Calculated properties

- BiI3 (P42212): PBE atomic volume 42 Å³/atom [lab value: BiI3 (R-3): volume = 42.23 Å³/atom (diffraction)]
- Ag<sub>3</sub>FeOF<sub>4</sub> (Pc): r2SCAN+U largest local moment 3.82 μ_B, saturation magnetization 0.00 T, lowest energy among non-FM spin configurations, referenced to FM -205.2 meV per magnetic atom
- PbW<sub>2</sub>O<sub>7</sub> (I4/mmm): r²SCAN atomic volume 13 Å³/atom
- stannite-type copper zinc silicon sulfide: r²SCAN shear modulus μ 39 GPa, Young's modulus E 101 GPa
- RaBa<sub>3</sub>Ta<sub>2</sub>O<sub>9</sub> (P-6): r²SCAN ρ 7.02 g/cm³, atomization energy per atom 6.46 eV per atom
- AgCrF<sub>5</sub> (C2/c): r²SCAN ρ 4.59 g/cm³, atomization energy per atom 3.88 eV per atom
- Fe2AlTiO6 (P1): r2SCAN+U largest local moment 3.91 μ_B, saturation magnetization 0.00 T, lowest energy among non-FM spin configurations, referenced to FM -73 meV per magnetic atom
- CaY2C (P-3m1): r²SCAN net magnetic moment μ 0.1 Bohr magnetons per atom
- VNBr<sub>2</sub> (C2/m), orbitals: Br N V: r2SCAN+rVV10 V d character at the valence band maximum of the free-standing monolayer 82 %, Br s contribution to the monolayer conduction band minimum 0.0 %, monolayer CBM Br(p) fraction 3 %, N s contribution to the monolayer conduction band minimum 0.0 %, monolayer CBM N(p) fraction 42 %, V s contribution to the monolayer conduction band minimum 0.0 %
- Cd<sub>5</sub>Al<sub>3</sub>B<sub>4</sub> (P-6m2): r²SCAN net magnetic moment μ 0.0 Bohr magnetons per atom
- Li<sub>2</sub>MgSnSe<sub>4</sub> (Pmn2<sub>1</sub>): r2SCAN+rVV10 net magnetic moment μ 0.0 Bohr magnetons per atom
- CeCo2Ni2Al (Cmmm): r²SCAN ΔE<sub>f</sub> -0.3 eV per atom
- LiNi<sub>3</sub>F<sub>12</sub> (P1): r2SCAN+U ρ 4.08 g/cm³
- RhOF (P6<sub>3</sub>mc): optB86b-vdW ΔE<sub>f</sub> -1.1 eV per atom
- Na<sub>3</sub>MgNi<sub>4</sub>O<sub>8</sub> (C2/m): r²SCAN (remark: the magnetic order is undecided) net magnetic moment μ 0.3 Bohr magnetons per atom
- Cu<sub>2</sub>SO<sub>4</sub> (copper(I) sulfate) (Fddd): r2SCAN+D4 ρ 4.32 g/cm³, E<sub>compound</sub> − E<sub>competing</sub> phases 83 meV/atom [lab value: density = 3.605 g/cm³]
- ZrBe<sub>2</sub> (P6/mmm), compare: mixture: BEEF-vdW against the same mixture BEEF-vdW decomposition energy ΔE<sub>d</sub> (compound minus competing-phase mixture) 24 meV/atom
- Mn2WSi (Fm-3m): PBE ρ 11.00 g/cm³, E<sub>compound</sub> − E<sub>competing</sub> phases 14 meV/atom, atomization energy per atom 5.46 eV per atom, D(E<sub>F</sub>) 0.33 per eV per atom
- NiMn<sub>2</sub>F<sub>6</sub> (C2/m): r2SCAN+U ρ 4.51 g/cm³, E<sub>compound</sub> − E<sub>competing</sub> phases 32 meV/atom
- FeSbO<sub>2</sub>F<sub>2</sub> (C2/c): r2SCAN+U fit to orders width of the magnon spectrum from mapping the energies of magnetic orders onto a spin model 30 meV, Curie–Weiss temperature Θ<sub>CW</sub> from exchange parameters fitted to magnetic orderings -301 K, magnon velocity v<sub>m</sub> by energy-mapping analysis 11.6 km/s, mean-field T_N from exchange constants fitted to magnetic orderings 275 K
- Ba<sub>2</sub>Ca<sub>3</sub>Si<sub>7</sub> (P-62m): r²SCAN K<sub>0</sub> 55 GPa
- U<sub>3</sub>O<sub>8</sub> (triuranium octaoxide) (Ama2): r2SCAN+U largest local moment 0.89 μ_B, saturation magnetization 0.00 T, lowest energy among non-FM spin configurations, referenced to FM -45 meV per magnetic atom
- Ba<sub>3</sub>Tm<sub>4</sub>O<sub>9</sub> (R3), gap: HSE06, wavelength: 589, thickness: 500: PBE with independent particles and HSE06's gap ε<sub>∞</sub> (IPA) 3.88
- Ca3WO6 (P21/c): HSE06 atomic volume 13 Å³/atom [lab value: volume = 12.91 Å³/atom (diffraction)]